DFT results

compound; symmetry; system; experiment; method; remark; longitudinal acoustic velocity (polycrystalline average) [km s⁻¹]; polycrystalline shear wave velocity [km s⁻¹]; Debye temperature ΘD from the average sound velocity [K]
orthorhombic Pt₂Pd₃Ni₃; Pmmm; -; -; PBEsol; -; 4.953; 2.473; 349.3
cubic ZrIrCo₄; F4̄3m; -; -; PBEsol; -; 5.596; 2.861; 411.6
cubic Nb₄CuTe₈; F4̄3m; constrained to the V₄CuTe₈ lattice; -; PET-OMat-S (machine-learned potential); -; 3.598; 1.423; 163.6
orthorhombic TiVO₄; Pmn2₁; constrained to the VWO₄ lattice; -; PBEsol; -; 6.678; 3.845; 568.8
cubic Cu₃Li; Pm3̄m; -; -; SevenNet-0 (machine-learned potential); -; 5.114; 2.478; 363.4
monoclinic Mn₄Pd₈MgGaBi₂; C2/m; -; -; r2SCAN; -; 3.835; 1.587; 209.9
cubic YV₄Cu₃O₁₂; Im3̄; -; -; PBEsol; doubtful; 8.252; 4.474; 702.1
Mn3FeNi4; P4/mmm; -; -; PBEsol; -; 5.607; 2.759; 407.8
monoclinic Fe₂Pt₃Pd₇; C2/m; -; -; PBEsol; -; 4.842; 2.380; 327.9
cubic Ca₆CrSO₇; F4̄3m; -; -; CHGNet 0.3.0 (machine-learned potential); -; 6.454; 3.548; 470.1
orthorhombic Al₄B₃P₇; Imm2; -; -; r2SCAN; -; 9.143; 5.475; 710.2
Fe2Au5Si; Pbam; -; -; r2SCAN; not the ground state; 3.410; 1.280; 171.3
face-centered cubic Au; -; -; longitudinal speed of sound = 3240 m/s (293 K, hard drawn), transverse speed of sound = 1200 m/s (293 K, hard drawn), Debye temperature = 162 K (0 K, from elastic constants); EAM (force field); -; 3.253; 1.196; 157.2
tetragonal Co₄Pt₅Cu; P4/mmm; -; -; r2SCAN; -; 4.732; 2.442; 343.0
cubic CaCe₂O₄; Fd3̄m; -; -; MACE-MPA-0+D3(BJ) (machine-learned potential); -; 5.061; 2.301; 297.9
double perovskite Ba₂CdReO₆; -; -; -; MACE-MPA-0 (machine-learned potential); -; 4.936; 2.579; 346.4
TiMnIrGe; F-43m; -; -; LDA; -; 5.827; 3.022; 430.6
CdGa₂O₄ spinel; -; 4 GPa; -; CHGNet 0.3.0 (machine-learned potential); -; 5.782; 2.315; 344.4
tetragonal Ru₂CoAl; P4/mmm; -; -; PBEsol; -; 6.454; 3.428; 490.8
rhombohedral Mn₂SbBi; R3̄m; constrained to the Sc₂SbBi lattice; -; PBEsol; -; 2.701; 1.523; 171.8
cubic NaBaTiBiO₆; F4̄3m; -; -; MACE-MPA-0 (machine-learned potential); -; 6.062; 3.476; 478.4
cubic LiZrPdTl; P4̄3m; -; -; MACE-MPA-0 (machine-learned potential); -; 3.542; 1.784; 227.4
hcp Al; -; -; Al (Fm-3m): longitudinal speed of sound = 6.4 km/s (plate (bulk) velocity), transverse speed of sound = 3.04 km/s (298 K), Debye temperature = 428 K (compiled low-temperature limit); LDA; -; 6.148; 2.707; 362.6
cubic Zn₄Se₃S; P4̄3m; -; -; SevenNet-0 (machine-learned potential); -; 4.378; 2.215; 260.9
cubic Re₃Si; Fm3̄m; -; -; SevenNet-l3i5 (machine-learned potential); -; 4.495; 1.817; 252.8
rocksalt InTe; -; -; InTe (I4/mcm): Debye temperature = 169 K (single crystal, calorimetric, T^3 term of the specific heat); MACE-MPA-0 (machine-learned potential); -; 2.942; 1.524; 161.3
HfZrOsCo; F-43m; -; -; MACE-MPA-0 (machine-learned potential); -; 4.636; 2.336; 303.4
cubic MgMoF₆; Fm3̄m; -; -; MACE-MPA-0 (machine-learned potential); -; 5.962; 3.109; 408.8
cubic Ti₆Ga₂S; Fm3̄m; -; -; MACE-MPA-0 (machine-learned potential); -; 5.670; 2.596; 338.8
orthorhombic MnCo₄Al₂Cd; Pmmm; -; -; PBEsol; -; 6.214; 3.381; 490.9
cubic Pd₇Cd; Fm3̄m; -; -; PET-MAD-S 1.6 (machine-learned potential); -; 4.334; 1.953; 263.9
Fe2InSi; P4/mmm; on the lattice of Fe2AlSi; -; PBEsol; -; 7.636; 3.995; 602.6